Calculated properties

[r2SCAN+rVV10] monoclinic WSn7Pb8Te16 (No. 8) (remark: the magnetic order is undecided): maximum local magnetic moment = 2.27 μB, magnetization = 0.04 T, absolute spin polarisation at the Fermi level = 86 %, E(lowest non-FM order) − E(FM) = 3 meV per magnetic atom
[r2SCAN] tetragonal Pt4Ni(121) surface (No. 87): γ_surf = 1.67 J/m²
[r2SCAN+rVV10] tetragonal InHg2AgSe4(001) surface (No. 121): valence band maximum below the vacuum level = 5.51 eV
[r2SCAN] trigonal Mn2BiO6 (No. 162): bulk modulus = 163 GPa
[r2SCANh] alpha-BiB3O6 (No. 5): calculated E_gap = 5.23 eV; vs expt.: band gap = 4.55 eV (single crystal)
[derived from a search for surface states (r2SCAN+rVV10)] tetragonal In2Zn5Te8 (No. 119) (remark: may differ on a face or cut of like energy): surface band gap as a percentage of the bulk gap at the semi-local level = 100 %
[r2SCAN] cubic MoGe (No. 198): minimum site-exchange energy of two unlike atoms = 2.10 eV
[r2SCAN] AcCoC2 (Amm2): magnetization M = 0.00 μ_B/atom
[r2SCAN+rVV10] PdW7Se16 (P1): enthalpy of formation = -0.48 eV atom⁻¹
[r2SCAN+DMFT at 600 K, paramagnetic] V3O5 (P2/c), double counting: following, kelvin: 600: largest long-time local moment (z component, paramagnetic DMFT) = 1.93 μB, largest instantaneous local magnetic moment along one axis from DMFT = 2.16 μB
[r2SCAN] monoclinic BaAs2S4 (No. 9): r2SCAN high-frequency relative permittivity = 5.89
[r2SCAN+rVV10] orthorhombic ordered ZnSn0.5Si0.5N2 (No. 31): mass per unit volume = 5.95 g/cm^3, energy relative to competing phases = 19 meV atom⁻¹, crystal binding energy relative to isolated atoms = 4.42 eV atom⁻¹
[RPBE] TaFeGe (Pnma), (101) surface: hydrogen adsorption energy calculated with the RPBE functional = -0.86 eV
[r2SCAN] La3GaN (Pm-3m): mean atomic volume = 26.1 A^3/atom
[r2SCAN] trigonal LaLi3Sb2 (No. 164): enthalpy of formation = -1.03 eV atom⁻¹
[r2SCAN+rVV10] rhombohedral InCs4I5 (No. 166): enthalpy of formation = -1.52 eV atom⁻¹
[r2SCAN] orthorhombic InAgCa2(100) surface (No. 51): r2SCAN-calculated adsorption energy E_ads for H2O = -0.84 eV, r2SCAN-calculated adsorption energy E_ads for NH3 = -0.85 eV, H2O adsorption energy minus NH3 adsorption energy with the r2SCAN meta-GGA functional = 0.013 eV
[optB86b-vdW] monoclinic ordered Hf0.5Zr0.5S3 (No. 6): enthalpy of formation = -1.31 eV atom⁻¹
[r2SCAN] orthorhombic Mo5W7(150) surface (No. 65): γ_surf = 3.60 J/m²
[r2SCAN] orthorhombic Ga3Mn2 (No. 65): enthalpy of formation = -0.17 eV atom⁻¹
[DD-RSH-CAM with spin-orbit coupling] monoclinic Ga2Ge2O7 (No. 15): calculated E_g^dir − E_g (DD-RSH-CAM) = 0.00 eV
[r2SCAN] orthorhombic AgLaSi2(021) surface (No. 63): γ_surf = 1.08 J/m²
[r2SCAN+rVV10] wurtzite-derived Zn2SbN3: enthalpy of formation = -0.03 eV atom⁻¹
[r2SCAN] cubic AuSc3N (No. 221): mass per unit volume = 6.80 g/cm^3, energy relative to competing phases = 45 meV atom⁻¹, crystal binding energy relative to isolated atoms = 5.33 eV atom⁻¹, DOS at E_F = 1.21 per eV per atom